| Formula | Space group | Method | ΔE_f [eV/atom] | experimental value |
|---|---|---|---|---|
| AlTiAsO6 | P312 | HSE06 | -2.36 | - |
| CaBePH | P4/nmm | HSE06 | -0.78 | - |
| Sc3InB4Sb2 | P-3m1 | r²SCAN | -0.62 | - |
| CsTi24Ta6Ga9C18O6 | P-62m | r²SCAN | -1.21 | - |
| Be4CrN4 | P63mc | r²SCAN | -0.97 | - |
| DyCuS2 | R-3m | r²SCAN | -1.51 | - |
| K3Al5Te8 | C2 | r2SCAN+rVV10 | -0.76 | - |
| Mg8TaO3(SO4)7F | Cm | r2SCAN0 | -2.26 | - |
| Na2LiYIn2S6 | C2/m | r²SCAN | -1.42 | - |
| AgSb2O6 | C2/c | r²SCAN | -1.18 | - |
| LuHf2O4N | Cmcm | HSE06 | -3.23 | - |
| Lu7GeNb7WO32 | P2 | r²SCAN | -3.22 | - |
| GdAl23Si6O48 | Pm | PBE0 | -3.06 | - |
| Ti2VC3 | P63/mmc | GGA-PBEsol | -0.76 | - |
| Ta3Cr3N | Fd-3m | r²SCAN | -0.41 | - |
| Ag(BF4)F2 | C2/m | r2SCAN+rVV10 | -2.08 | - |
| AlTi6O3 | R-3m | r²SCAN | -1.79 | - |
| CoRh3 | Pm-3m | r²SCAN | 0.02 | - |
| SbO(AsO4) | P212121 | r2SCAN+rVV10 | -1.43 | - |
| Ti3Al25 | R-3m | r²SCAN | -0.16 | - |
| La2Zn2SbAsO2 | Pmma | HSE06 | -1.94 | - |
| Sc2WSi2 | P4/mbm | r²SCAN | -0.61 | - |
| MgBr2 | P42/nmc | r2SCAN+rVV10 | -1.61 | MgBr2 (P-3m1): formation enthalpy = -524.2 kJ/mol (powder, 298 K, solution calorimetry) |
| CaHfN2 | P4/nmm | r²SCAN | -1.62 | - |
| NaBa2AlO4 | P213 | r²SCAN | -2.76 | - |
| Li2CdGeO4 | I-42m | r²SCAN | -1.92 | - |
| CaTe2O7 | Imma | r²SCAN | -1.52 | - |
| Zr2GeSi3 | Amm2 | r²SCAN | -0.65 | - |
| Be5SeS4 | R3m | HSE06+D3 | -1.14 | - |
| CdNiTi2O7 | Cmcm | r²SCAN | -2.25 | - |
| GdSb17As6TeS35 | P1 | r2SCAN+rVV10 | -0.34 | - |
| MnScN2 | C2/m | r²SCAN | -1.34 | - |